DFT results

Formula, Space group, Case, Theory, Remark, Result, lab value
ordered In0.5Ga0.5N, No. 164, -, TASK, -, mean electron effective mass 0.24 m_e, -
BaSrZrTaO6, No. 131, -, DFT-r2SCAN, -, formation energy -3.35 eV/atom, -
TiSn3S7Te, P3m1, -, rev-vdW-DF2, -, calculated band gap 0.00 eV, -
TiNi6Bi, No. 123, -, DFT-PBEsol, without LO-TO splitting, highest zone-center phonon frequency 287 cm-1, -
LiAgHgTaTe4, P222, -, DFT-r2SCAN, -, calculated band gap 0.00 eV, -
wurtzite-derived BeSiN2, -, -0.8% strain applied along the [010] axis, DFT-PBEsol, -, volume 8.3 Å³/atom, unstrained BeSiN2 (Pna21): volume 8.36 Å³/atom (diffraction)
AuBi2F8, No. 12, -, MS-B86bl, -, density of states within about 0.4 eV of the Fermi level 0.079 states/eV per atom, -
orthorhombic BiNiO3, Pnma, -, PET-OMat-S (machine-learned potential), -, lowest optical phonon at the zone centre (negative if imaginary) -183.8 cm⁻¹, -
Cr4BC, P4/mbm, -, PET-OMat-S (machine-learned potential), -, bulk modulus 288 GPa, -
CaBeAsH, No. 156, -, RPA@r2SCAN, -, formation energy -0.82 eV/atom, -
La3Y3Pd8, No. 146, -, DFT-HSE06, -, calculated band gap 0.00 eV, -
ScCu2O4, No. 88, -, MACE-MPA-0 (machine-learned potential), -, elastic constant C44 52.71 GPa; Poisson's ratio (Hill average) 0.336; longitudinal speed of sound in a polycrystal 6.758 km/s; transverse speed of sound in a polycrystal 3.361 km/s; elastic Debye temperature 518.1 K, -
CsKNH5, No. 8, -, DFT-r2SCAN, -, formation energy -0.28 eV/atom, -
SrAsH, No. 160, under biaxial strain of +1.5% in the (0001) plane, B1WC, -, onset of strong absorption (10 per μm) 2.705 eV; reflectance at 589 nm 21.76 %; refractive index at 589 nm 2.749; extinction coefficient at 589 nm 0.000; refractive index at 193 nm 2.330; extinction coefficient at 193 nm 1.591, -
Mg3V2Se8, No. 166, -, optB86b-vdW, doubtful: the gap is so narrow that the bands may be inverted, mean electron effective mass 0.90 m_e, -
Ba2LaIrO6, No. 12, under biaxial strain of -0.5% in the (001) plane, DFT-r2SCAN, -, longest distance from O to its first shell of neighbours 1.976 Å; strain normal to the (001) plane 0.614 %, -
MgZn5S6, C222, -, mBJ, -, mean electron effective mass 0.28 m_e, -
gamma-ZrH, -, -, rSCAN, -, volume 13.1 Å³/atom, volume 13.01 Å³/atom (diffraction)
NbAg4, No. 12, -, DFT-r2SCAN, -, density of states within about 0.4 eV of the Fermi level 0.741 states/eV per atom, -
LaScNb2Si2, No. 46, -, DFT-r2SCAN, -, density 5.584 g/cm³; mean distance to the nearest neighbour 2.774 Å; lattice constant a 8.072 Å; lattice constant b 7.808 Å; lattice constant c 16.07 Å; mean distance from the La site to its 15 nearest neighbours 3.474 Å, -
EuOBr, No. 129, +1.6% strain applied along the [001] axis, rev-vdW-DF2, -, mean transverse strain -0.299 %, -
ordered Cd0.2Hg0.2Zn0.6Se, No. 44, -, Stillinger-Weber (force field), -, volume 24.7 Å³/atom, -
Mg2ZnO3, No. 139, under biaxial strain of -0.5% in the (100) plane, DFT-PBEsol, -, static dielectric constant 13.4, -
chalcopyrite ZnSnAs2, -, under biaxial strain of -0.75% in the (001) plane, N12, -, volume 24.9 Å³/atom, unstrained ZnSnAs2 (I-42d): volume 25.04 Å³/atom (diffraction)